{"formula": "monoclinic CSi7", "sg": "Pm", "case": "under uniaxial strain of -4.5% in the [100] direction, other dimensions fixed", "xc": "DFT-PBEsol", "density of states within about 0.2 eV of the Fermi energy [states/eV per atom]": 0.098}
{"formula": "stephanite (Ag5SbS4)", "case": "biaxially strained by -1% in the (010) plane", "xc": "DFT-PBEsol", "calculated band gap [eV]": 0.60, "measured": "unstrained Ag5SbS4 (stephanite, Cmc21): band gap = 1.6 eV"}
{"formula": "WC-type TaC", "sg": "P-6m2", "xc": "DFT (LDA)", "E_f [eV atom⁻¹]": -0.25, "measured": "TaC (Fm-3m): formation enthalpy = -34.1 kcal/mol (298.15 K)"}
{"formula": "tetragonal HfWCoSi2", "sg": "I-4m2", "case": "+3% (001) biaxial strain, out-of-plane dimension fixed", "xc": "DFT-PBEsol", "mean distance to the closest neighbouring atom [Å]": 2.494, "shortest W nearest-neighbour distance [Å]": 2.431, "longest W–X distance (X = first-shell neighbor) [Å]": 2.714}
{"formula": "hexagonal GeSb4Te7", "sg": "P-3m1", "case": "-1.2% biaxial strain in the (0001) plane", "xc": "HSE03", "calculated Eg^dir [eV]": 0.467}
{"formula": "monoclinic ordered In0.25Ga0.375Al0.375N", "sg": "Pm", "case": "biaxially strained by -2% in the (001) plane", "xc": "DFT (r2SCAN)", "longest Al–X distance (X = first-shell neighbor) [Å]": 1.916, "lattice strain perpendicular to the (001) planes [%]": 1.047}
{"formula": "trigonal In3PAs2", "sg": "P3m1", "xc": "r2SCAN+rVV10", "θD from elastic constants [K]": 263.3}
{"formula": "tetragonal KGaSe2", "sg": "I-42d", "case": "+2.4% (001) biaxial strain, out-of-plane dimension fixed", "xc": "PBE+D3(BJ)", "calculated Eg^dir [eV]": 1.628}
{"formula": "cubic ordered Ba0.5Sr0.5TiO3", "sg": "Fm-3m", "case": "+2.25% shear, axes [001] and [110]", "xc": "rigid-ion Morse (force field)", "energy difference ΔE with respect to the unstrained lattice [meV atom⁻¹]": 2.527, "shear stress [GPa]": 2.888}
{"formula": "trigonal ordered Mg0.5Zn0.5O", "sg": "P3m1", "xc": "GW (G0W0@PBE)", "calculated Eg^dir [eV]": 3.453, "measured": "Mg0.5Zn0.5O (alloy, P63mc): band gap = 4.5 eV (film)"}
{"formula": "α-BeI2", "sg": "Ibam", "xc": "r2SCAN+D3(BJ)", "calculated band gap [eV]": 4.21}
{"formula": "orthorhombic IrPtSi2", "sg": "Pmn21", "xc": "DFT (r2SCAN)", "E_f [eV atom⁻¹]": -0.78}
{"formula": "tetragonal HfZr2O6", "sg": "I4/mmm", "case": "at 3 gigapascals", "xc": "DFT-PBEsol", "remark": "doubtful", "direction-averaged hole mass mh (harmonic mean) [mₑ]": 0.702}
{"formula": "Ru2NiGe2Si", "sg": "P3m1", "case": "at 9 GPa", "xc": "PET-OMAD-S (machine-learned potential)", "cell volume per atom [Å³/atom]": 12.3}
{"formula": "Bi2SSeTe", "case": "sheet, -1.5% biaxial strain in its plane", "xc": "PET-OMat-S (machine-learned potential)", "energy difference ΔE with respect to the unstrained lattice [meV atom⁻¹]": 2.997, "average in-plane stress σ2D (+ tensile, − compressive) [N/m]": -1.042}
{"formula": "cubic Mo6IrAu", "sg": "Pm-3", "xc": "DFT-PBE", "lowest zone-centre optic mode frequency (negative when imaginary) [cm^-1]": 86.27}
{"formula": "hexagonal TaSe2", "sg": "P63/mmc", "case": "at 2 gigapascals", "xc": "PBE+D3(BJ)", "cell parameter a [Å]": 3.400, "unit-cell parameter c [Å]": 12.39, "density ρ [g/cm3]": 9.077, "mean distance to the closest neighbouring atom [Å]": 2.586, "shortest Ta nearest-neighbour distance [Å]": 2.586, "longest Ta–X distance (X = first-shell neighbor) [Å]": 2.586, "measured": "TaSe2 (2H (C27), P63/mmc) at ambient pressure: a = 3.436 Å; TaSe2 (2H, P63/mmc) at ambient pressure: density = 8.669 g/cm³"}
{"formula": "calcite LuBO3", "sg": "R-3c", "case": "+2% biaxial strain in the (0001) plane", "xc": "DFT-PBE", "calculated Eg^dir [eV]": 5.367}
{"formula": "MnFe4Co3", "sg": "Pm", "case": "-1% uniaxial strain along [001]", "xc": "DFT-PBEsol", "longest Mn–X distance (X = first-shell neighbor) [Å]": 2.447, "strain averaged over the two transverse directions [%]": 0.224}
{"formula": "rhombohedral Ag5NBr2", "sg": "R-3m", "xc": "MACE-MPA-0 (machine-learned potential)", "E_f [eV atom⁻¹]": 0.25}
{"formula": "tetragonal Nb3Mo3C4", "sg": "P4mm", "case": "at 2.5 gigapascals", "xc": "DFT-PBEsol", "density of states within about 0.2 eV of the Fermi energy [states/eV per atom]": 0.471}
{"formula": "trigonal ordered CdSe0.5Te0.5", "sg": "P3m1", "case": "biaxially strained by -1.5% in the (11-20) plane", "xc": "Stillinger-Weber (force field)", "lowest zone-centre optic mode frequency (negative when imaginary) [cm^-1]": 62.60}
{"formula": "SnGe", "sg": "F-43m", "xc": "vdW-DF-cx", "cell volume per atom [Å³/atom]": 29.6}
{"formula": "NiSnO2Cl2", "case": "2D sheet, uniaxial strain εxx = -0.75%, x ∥ shortest lattice vector", "xc": "revPBE", "magnetic moment [Bohr magnetons per atom]": 0.33}